Computed values

With MS2, we obtain for germanium carbide (R3m, #160) (remark: doubtful: it includes the strain energy of another functional's geometry) a formation energy of 0.4 eV per atom. With r2SCAN, we obtain for Ti3Co3NiPtAl2 (Cm, #8) (uniaxial [010] strain of -3.6%, laterally clamped) a density of states within about 0.2 eV of the Fermi level of 0.626 states/eV per atom, a spin polarisation near the Fermi level of 8.22 %, a largest spin moment on one atom of 1.424 μB, an energy relative to the unstrained cell of 15.71 meV/atom and a uniaxial stress, positive in tension of -10.26 GPa. Calculations on C2H4Sb4 (Cc) (at 3 GPa) with HSE06+D3(BJ) yield a volume of 15 Å³ per atom. With HSE06, we obtain for ZrTa3Si3Ge (Pm, #6) (remark: doubtful: it includes the strain energy of another functional's geometry) a formation energy of -0.5 eV per atom. With PBEsol, we obtain for AgGa2S3Br (Cm) a volume of 23 Å³ per atom. With WC, we obtain for H8As2ClF (F-43m) a volume of 11 Å³ per atom. Calculations on Fe6CoNi5 (P2/m, #10) with EAM (force field) (remark: without LO-TO splitting) yield a highest zone-center phonon of 297 cm⁻¹. With PET-OMat-S (machine-learned potential), we obtain for Ti3Ga (I4/mmm, #139) ((001) plane strained biaxially by +3%) an energy relative to the unstrained cell of 14.39 meV/atom and a mean in-plane stress, positive in tension of 4.381 GPa. With MACE-MPA-0 (machine-learned potential), we obtain for Mg2PdAl (P4/mmm) (-2.4% uniaxial strain along [100]) an energy relative to the unstrained cell of 1.315 meV/atom and a uniaxial stress, positive in tension of -0.956 GPa. Calculations on NaTl2TaSe4 (I-42m) with GAM yield a bulk modulus of 17 GPa. With vdW-DF3-opt1, we obtain for C20H16Br2 (P-1) an electron effective mass of 1.72 electron masses. When unstrained CuNbO3 (C2/m) is measured, the volume is 13.54 Å³/atom (diffraction). Calculations on CuNbO3 (P21/c, #14) ((100) plane strained biaxially by +0.8%) with PBEsol yield a volume of 11 Å³ per atom. With HSE06+D3(BJ), we obtain for C12H16Cl2AuN4O2 (P-1) a volume of 10 Å³ per atom. With HSE06, we obtain for SrCaRu2O6 (C2/m) a formation energy of -1.7 eV per atom. When Cr2N (P-31m) is measured, the volume is 9.97 Å³/atom (diffraction). With PET-OMat-S (machine-learned potential), we obtain for dichromium nitride (I41/amd, #141) a volume of 10 Å³ per atom. Calculations on La2Cu2Mg (Immm, #71) (fixed La2Cu2Zn cell) with r2SCAN yield a mean distance to the nearest neighbour of 2.720 Å and a mean distance from the Mg site to its 4 nearest neighbours of 2.631 Å. Calculations on Pb7S3Se3Te (R3m, #160) ((0001) plane strained biaxially by +1%) with SevenNet-0 (machine-learned potential) yield a volume of 30 Å³ per atom. With RPA@PBEsol, we obtain for Fe2AgGa3 (P4/mmm, #123) (ferromagnetic) (remark: doubtful: it includes the strain energy of another functional's geometry) a formation energy of 0.0 eV per atom. Calculations on Rb2PbBr2I2 (I4/mmm) with r2SCAN yield a hole mass (harmonic mean over directions) of 0.361 m_e, a shear modulus (Hill average) of 5.73 GPa, a Young's modulus (Hill average) of 15.17 GPa, an elastic constant C11 of 37.06 GPa and an elastic constant C12 of 4.48 GPa. Calculations on Nb2SbO7F (Cmmm, #65) ((001) plane strained biaxially by +1.5%) with HSE06 (remark: doubtful) yield a hole mass (harmonic mean over directions) of 2.163 m_e. Calculations on ordered Zr0.5Ti0.5N (C2/m, #12) (-4.5% strain applied along the [100] axis) with WC yield a density of states within about 0.2 eV of the Fermi level of 0.380 states/eV per atom. Calculations on NbRuCo4 (F-43m, #216) ((111) plane strained biaxially by -0.75%) with rSCAN yield a magnetic moment of 1.2 μB per atom. Calculations on NbPd2Al (P4/mmm) with PET-OMat-S (machine-learned potential) yield a lowest optical phonon at the zone centre (negative if imaginary) of 104.8 cm⁻¹. With r2SCAN, we obtain for Ba2IrRhBi2F2 (P-4m2, #115) a formation energy of -1.8 eV per atom.